DFT results

Crystal & Symmetry & Case & Functional & Remark & Result & experiment \\
\hline
rhombohedral SSb2SeTe & R3m, no. 160 & - & GW (G0W0@PBE) & doubtful: the step to a band edge, which was taken from another method's bands, may not hold here & theoretical lowest direct band-gap energy E_dir 0.285 eV & - \\
L10 PdPt & - & -1.5% biaxial strain in the (001) plane & DFT (PBEsol) & - & volume per atom 14.6 Å³/atom & - \\
orthorhombic AlAs3Ga2 & Imm2, no. 44 & - & DFT (PBE) & - & theoretical VBM–CBM gap 0.66 eV & - \\
hexagonal Ga6HfMn6 & P6/mmm, no. 191 & - & PET-OMat-S (machine-learned potential) & - & formation energy from the elements -0.22 eV per atom & - \\
RuCo3Cu2 & Pmmm & - & DFT (LDA) & - & N(E) within ~0.2 eV of E_F 1.146 states/eV per atom; spin polarization near the Fermi level -42.02 %; maximum site-projected spin moment 1.579 Bohr magnetons & - \\
rhombohedral CTi2 & R-3m, no. 166 & -1.5% biaxial strain in the (10-10) plane, other dimensions held & DFT (PBEsol) & - & theoretical VBM–CBM gap 0.00 eV & - \\
tetragonal AuInSb2 & P-4m2, no. 115 & - & DFT (PBE) & doubtful: it includes the strain energy of another functional's geometry & formation energy from the elements 0.05 eV per atom & - \\
1T-Se2Sn & - & - & PBE+D3(BJ) & - & theoretical VBM–CBM gap 0.33 eV & band gap 1.02 eV \\
rhombohedral Al2Au3Ni3 & R3m, no. 160 & at 20 GPa & EAM (force field) & - & volume per atom 12.9 Å³/atom & - \\
Zr2Ti2Si3Ge & Pm & +1.5% shear strain between [100] and [001] & optB88-vdW & - & N(E) within ~0.2 eV of E_F 0.284 states/eV per atom & - \\
LuInSi2O7 & C2 & - & MACE-MPA-0 (machine-learned potential) & without LO-TO splitting & ω_max(Γ) 1076 cm-1 & - \\
HfSeTe & - & 2D sheet & DFT (PBE) & - & vacuum work function 4.75 eV & - \\
rhombohedral CdPbSeTe & R3m, no. 160 & -1.5% uniaxial strain along [11-20] & DFT (r2SCAN) & - & average transverse strain 0.520 % & - \\
monoclinic Ge4Ni3Pd & Pm, no. 6 & -1% uniaxial strain along [100] & DFT (PBEsol) & - & maximum first-shell bond length around germanium 2.810 Å; average transverse strain 0.373 % & - \\
monoclinic O13Rb2V6 & C2/m, no. 12 & - & DFT (r2SCAN) & - & maximum site-projected spin moment 1.250 Bohr magnetons & - \\
tetragonal Na2NbO6Ta & P4mm, no. 99 & - & DFT (PBE) & without LO-TO splitting & ω_max(Γ) 871 cm-1 & - \\
hexagonal Gd2O3 & P-3m1 & -4.5% uniaxial strain along [1-100], other dimensions held & DFT (PBEsol) & - & maximum site-projected spin moment 6.736 Bohr magnetons; E_strained − E_unstrained 23.22 meV/atom; uniaxial normal stress (compression negative) -12.36 GPa & - \\
MgS & P63mc & - & DFT (PBE) & - & lowest Γ-point phonon frequency excluding acoustic modes (imaginary reported as negative) 45.12 cm-1 & - \\
TaWS4 & P-6m2 & - & PBE+D3(BJ) & - & formation energy from the elements -1.06 eV per atom & - \\
hexagonal Fe3Sn & P63/mmc, no. 194 & on the lattice of Fe3Ge & DFT (PBEsol) & - & N(E) within ~0.2 eV of E_F 0.704 states/eV per atom; spin polarization near the Fermi level -30.23 %; maximum site-projected spin moment 1.992 Bohr magnetons & unstrained Fe3Sn (D0_19, P63/mmc): ordered moment 2.27 μB (for Fe, 77 K) \\
beta-BFe & Pnma, no. 62 & +1.6% biaxial strain in the (001) plane & DFT (LDA) & - & N(E) within ~0.2 eV of E_F 0.846 states/eV per atom; spin polarization near the Fermi level -76.44 %; maximum site-projected spin moment 1.140 Bohr magnetons & unstrained BFe (Pnma): ordered moment 1.1 μB (for Fe, 4 K, magnetisation) \\
Ti2Ge2TeO & P4mm & - & DFT (PBE) & - & ρ_calc 6.277 g/cm3; mean nearest-neighbour (NN) spacing 2.562 Å; unit cell dimension a 3.462 Å; c-axis length 8.490 Å; average distance from the Ti site to the atoms in its nearest-neighbour shell 2.664 Å & - \\
tetragonal MoRu2Ti & P4/mmm, no. 123 & - & DFT (PBE) & - & formation energy from the elements -0.27 eV per atom & - \\
HfTaCSi & R3m & - & WC & - & theoretical VBM–CBM gap 0.00 eV & - \\
SnGe2SiO8 & Cmmm & - & MACE-MPA-0+D3(BJ) (machine-learned potential) & without LO-TO splitting & ω_max(Γ) 839 cm-1 & - \\
antifluorite CMg2 & - & - & DFT (r2SCAN) & - & lowest Γ-point phonon frequency excluding acoustic modes (imaginary reported as negative) 383.2 cm-1 & - \\
monoclinic O5PbW & Pm, no. 6 & on the lattice of HfWO5 & mBJ & - & electron effective mass m* 0.54 m_0 & - \\
S6SnTaTi & - & 2D sheet, +3.6% biaxial strain in its plane & DFT (r2SCAN) & - & N(E) within ~0.2 eV of E_F 0.215 states/eV per atom; E_strained − E_unstrained 25.31 meV/atom; mean in-plane stress (σ_xx + σ_yy)/2 (negative in compression) 2.900 N/m & - \\
tetragonal Al8CuNiTi2 & P4/mmm, no. 123 & - & SevenNet-l3i5 (machine-learned potential) & - & B_0 97 GPa & - \\
monoclinic AgIn & C2/m, no. 12 & - & PBE+D3(BJ) & - & N(E) within ~0.2 eV of E_F 0.320 states/eV per atom; avg. Fermi velocity v_F 12.04 10⁵ m/s & - \\
rhombohedral MgO6SnZn3 & R3m, no. 160 & +1% uniaxial strain along [1-100], other dimensions held & SevenNet-l3i5 (machine-learned potential) & - & E_strained − E_unstrained 0.797 meV/atom; uniaxial normal stress (compression negative) 2.054 GPa & - \\
cubic BiNb6Sb & Pm-3, no. 200 & +1.5% shear strain between [001] and [110] & DFT (r2SCAN) & - & N(E) within ~0.2 eV of E_F 0.416 states/eV per atom; E_strained − E_unstrained 0.905 meV/atom; τ 1.016 GPa & - \\